* LiGaSi₂O₆ (C2/c): HSE06 calculated Eg 6.52 eV
* NaNbO₃ (sodium niobium oxide) (Pnma): r2SCAN calculated Eg 2.57 eV; vs experimental value: NaNbO3 (Pbcm): optical gap 3.5 eV (at an unstated temperature, by electron energy-loss spectroscopy, on a polycrystal)
* AgHg₂GaTe₄ (I4̄2m): HSE06 calculated Eg 0.55 eV
* Hf₅C₄O (C2/m): r2SCAN calculated Eg 0.00 eV